Ba3PdN (Cmcm) was studied in DFT-PBEsol, where its heat of formation equals -0.4 eV/atom.
Within DFT-PBEsol, La₃GaH (#221) is found to have a magnetic moment of 0.0 μB/atom.
Within DFT-r2SCAN, LaRhAs (#109) is found to have a room-temperature resistivity of 84 μΩ-cm.
NaAgBi₂S₄ (#166) was studied in DFT-r2SCAN, where its heat of formation equals -0.6 eV/atom.
Cs₄ZnGe₃Cl₁₂ (#160) was studied in r2SCAN+rVV10, where its V/N equals 29 Å3/atom.
Within r2SCAN+rVV10, FeOCl-type titanium nitride iodide is found to have a V/N of 21 Å3/atom. Experimentally, it has a volume of 20.68 Å³/atom (diffraction).
Ba₄ZnSn₂WO₁₂ (#123) was studied in DFT-HSE06, where its calculated Eg (with SOC) equals 2.78 eV.
Within DFT-r2SCAN, L12 MgAg₃ is found to have a magnetic moment of 0.0 μB/atom.